First-principles data

We ran r²SCAN on HfRh2Pd [P4/mmm] and found that its volume is 15.2 Å³ per atom. We ran GFN1-xTB (tight binding) on ordered In0.6Ga0.4P0.8Sb0.2 [R3m] ((0001)-plane biaxial strain: +1.6%) and found that its volume is 26.4 Å³ per atom. When ordered ZnS0.2Te0.8 [I-4m2] is calculated with Stillinger-Weber (force field), the volume is 26.6 Å³ per atom. When CuCdGaS3 [Cm] is calculated with GGA-PBEsol, the volume is 20.2 Å³ per atom. We ran GGA-PBEsol on Cd2Be3S3Se2 [R3m] and found that its volume is 19.1 Å³ per atom. We ran SG4 on In2Sn [C2/m] and found that its volume is 25.7 Å³ per atom. When AlPt2Zn2Ga2 [R-3m] is calculated with GGA-PBEsol, the volume is 15.3 Å³ per atom. When Cr2Mn [Cmcm] (-0.8% biaxial strain in the (010) plane) is calculated with GGA-PBEsol, the volume is 10.8 Å³ per atom. We ran r²SCAN on ordered HgSe0.8Te0.2 [R3m] (-2.4% axial strain in the [0001] direction) and found that its volume is 30.4 Å³ per atom. We ran r²SCAN+SOC on rhombohedral LaCuO3 (-2.4% axial strain in the [0001] direction) and found that its volume is 11.4 Å³ per atom. When unstrained LaCuO3 (R-3c) is measured, the volume is 11.54 Å³/atom (diffraction). When Tl3Ga3SeS2Te3 [P1] (external pressure of 2 GPa) is calculated with r²SCAN+D3(BJ), the volume is 25.8 Å³ per atom. We ran HSE on Rb2AuI [R-3m] and found that its volume is 48.8 Å³ per atom. When ordered MgGeAs0.5P1.5 [C2] is calculated with LDA, the volume is 22.1 Å³ per atom. We ran HSE on In3PTe2 [I4/mmm] and found that its volume is 26.9 Å³ per atom. We ran HSE on hexagonal Mg3BN3 (external pressure of 4 GPa) and found that its volume is 11.9 Å³ per atom. Experiment gives Mg3BN3 (P63/mmc) at ambient pressure a volume of 12.46 Å³/atom (diffraction). When FeNiSi2 [P4/mmm] is calculated with r²SCAN, the volume is 10.7 Å³ per atom.